DFT results

Within PET-OMat-S (machine-learned potential), TiHf2ZrSi4 (space group Pmmm) is found to have a formation energy of -0.48 eV/atom.

Within MACE-MPA-0 (machine-learned potential), Cu$_3$GeO$_4$ (space group Cm) (remark: doubtful: it includes the strain energy of another functional's geometry) is found to have a formation energy of -0.68 eV/atom.

Within LDA, Al2SeS (space group P-6m2) (remark: doubtful: it includes the strain energy of another functional's geometry) is found to have a formation energy of -0.81 eV/atom.

Within PBE+D3(BJ), TiSn$_2$S$_5$Se (space group P3m1) is found to have a formation energy of -0.76 eV/atom.

Hf$_3$CN$_2$ (space group C2/m) (C2/m configuration, 50% heteroatomic pairs) was studied in rSCAN (remark: doubtful: it includes the strain energy of another functional's geometry), where its formation energy equals -1.80 eV/atom.

In the lab, Cu3SbS3 (P21/c) shows a formation enthalpy of -189.3 kJ/mol (powder, 298 K, EMF with solid electrolyte). Within PET-OMat-S+D3(BJ) (machine-learned potential), Cu3SbS3 (space group R3c) is found to have a formation energy of -0.23 eV/atom.

Mn$_2$GaB (space group Pmn2$_1$) was studied in MACE-MPA-0 (machine-learned potential), where its formation energy equals -0.09 eV/atom.

Within PET-OMat-S (machine-learned potential), CaHfH$_6$ (space group R$\bar{3}$m) is found to have a formation energy of -0.31 eV/atom.

Within PBEsol, ZnGeCSe (space group I2$_1$2$_1$2$_1$) is found to have a formation energy of 0.22 eV/atom.

Within SevenNet-0 (machine-learned potential), W$_8$CoPdSi$_2$ (space group P422) is found to have a formation energy of -0.07 eV/atom.

Within MACE-MPA-0 (machine-learned potential), W$_6$IrPt (space group P4/mmm) is found to have a formation energy of 0.02 eV/atom.

TiPN$_3$ (space group Amm2) was studied in r²SCAN (remark: doubtful: it includes the strain energy of another functional's geometry), where its formation energy equals -0.93 eV/atom.

Within LDA, Hf2SSe3 (space group P-3m1) (P-3m1 order with 25% unlike pairs) (remark: doubtful: it includes the strain energy of another functional's geometry) is found to have a formation energy of -1.43 eV/atom.

BaPbSn2O6 (space group P4/mmm) was studied in PBE (remark: doubtful: it includes the strain energy of another functional's geometry), where its formation energy equals -1.74 eV/atom.

When Pd2In3 (P-3m1) is measured, the formation enthalpy is -285 kJ/mol (at 300 K, by direct drop calorimetry). Within r²SCAN, Pd2In3 (space group P-3m1) (remark: doubtful: it includes the strain energy of another functional's geometry) is found to have a formation energy of -0.55 eV/atom.

Ga$_3$V$_3$N$_8$ (space group P$\bar{6}$) was studied in PBE (remark: doubtful: it includes the strain energy of another functional's geometry), where its formation energy equals -0.49 eV/atom.

GaB3N2Sb2 (space group P3m1) was studied in LDA, where its formation energy equals 0.23 eV/atom.

LaCoInGa (space group Cmmm) was studied in rSCAN (remark: doubtful: it includes the strain energy of another functional's geometry), where its formation energy equals -0.37 eV/atom.

Within PBE+D3(BJ), AlB$_3$As$_4$ (space group C2/m) is found to have a formation energy of 0.09 eV/atom.

Within MACE-MPA-0 (machine-learned potential), MoNbN$_2$ (space group P3m1) is found to have a formation energy of -0.53 eV/atom.

BaK$_2$S$_2$ (space group P$\bar{3}$m1) was studied in PET-OMAD-S+D3(BJ) (machine-learned potential), where its formation energy equals -1.59 eV/atom.

Within r²SCAN, TaP (space group P63mc) is found to have a formation energy of -0.15 eV/atom.

W4SeTe7 (space group Pm) was studied in r2SCAN+rVV10 (remark: doubtful: it includes the strain energy of another functional's geometry), where its formation energy equals -0.13 eV/atom.

PdNi$_3$Si$_4$ (space group Pm) was studied in LDA (remark: doubtful: it includes the strain energy of another functional's geometry), where its formation energy equals -0.55 eV/atom.

MnCoB$_2$ (space group P2$_1$/m) was studied in PBE (remark: doubtful: it includes the strain energy of another functional's geometry), where its formation energy equals -0.42 eV/atom.

CSiGe$_2$ (space group R3m) was studied in r2SCAN+rVV10 (remark: doubtful: it includes the strain energy of another functional's geometry), where its formation energy equals 0.53 eV/atom.

Within PBE, HgTiN$_2$ (space group P6$_3$/mmc) (remark: doubtful: it includes the strain energy of another functional's geometry) is found to have a formation energy of -0.33 eV/atom.

Within LDA, Na$_3$ClI$_2$ (space group P$\bar{3}$m1) is found to have a formation energy of -1.88 eV/atom.

Cd$_3$Se$_2$Te (space group Imm2) was studied in SevenNet-l3i5 (machine-learned potential), where its formation energy equals -0.57 eV/atom.

Within optB88-vdW, TiTa$_2$NbO$_8$ (space group Immm) is found to have a formation energy of -3.03 eV/atom.

ZnCdAl$_4$O$_8$ (space group F$\bar{4}$3m) was studied in PBEsol, where its formation energy equals -2.59 eV/atom.

ordered Sc$_{0.8}$In$_{0.2}$N (space group Immm) was studied in PBEsol, where its formation energy equals -1.62 eV/atom.